Calculated properties

formula	space group	case	observed	functional	computed band gap [eV]
NaCdF3	R3c	-	-	HSE06 hybrid DFT	5.51
NaHCl2	Pnnm	[010] axis strained uniaxially by +4.5%	-	HSE06 hybrid DFT	6.80
Au8SF6	R-3	-	-	HSE12s	0.74
PdIn5	P4/mmm	[110] axis strained uniaxially by +1.5%	-	HSE06 hybrid DFT	0.00
Li2MoTe4	I-42m	-	-	GW (G0W0 from r2SCAN)	1.08
CsMg2Zn2As3	Pmmm	-	-	DFT (PBEsol)	0.68
CrB-type manganese monoboride	-	+1.6% (010) biaxial strain, out-of-plane dimension fixed	unstrained MnB (Pnma): band gap = 0 eV (a metal, no gap)	HISS	0.00
CH4Bi2O	P-42_1m	at a pressure of 3 GPa	-	HSE06+D3(BJ)	0.00
MoP2 (molybdenum diphosphide)	Cmc2_1	+0.8% biaxial strain parallel to (001)	unstrained MoP2 (orthorhombic Cmc21): band gap = 0 eV (metallic, no gap)	HSE06 hybrid DFT	0.00
CSe2 (carbon diselenide)	Pa-3	-	-	vdW-DF2	0.00
In6S7 (hexaindium heptasulfide)	P2_1/m	-1.5% biaxial strain parallel to (010)	unstrained In6S7 (P21/m): band gap = 0.64 eV (single crystal, electrical conductivity and Hall coefficient against temperature)	HSE06 hybrid DFT	0.67
Be4MgTe5	I-4m2	same cell size and shape as Be4CdTe5	-	PBEsol0	3.34
Cs2SiS3	C2/m	+3% uniaxial strain along [100]	-	DFT (PBEsol)	2.86
β-TeO2	Pbca	+1.6% uniaxial strain along [001]	unstrained TeO2 (Pbca): optical gap = 3.7 eV (optical absorption)	DD-r2SCANH	4.13
In4Sn4SbAs3	P-43m	-	-	r2SCAN+rVV10	0.00
ZrSnPtS6	P-31c	-	-	rev-vdW-DF2	1.11